| Formula | Symmetry | System | lab value | Method | Volume [Å³ per atom] |
|---|---|---|---|---|---|
| GaS | P6₃/mmc | initially NiAs-type | - | LDA | 17.2 |
| anatase TiO₂ | - | - | volume = 11.36 Å³/atom (diffraction) | GFN1-xTB (tight binding) | 10.2 |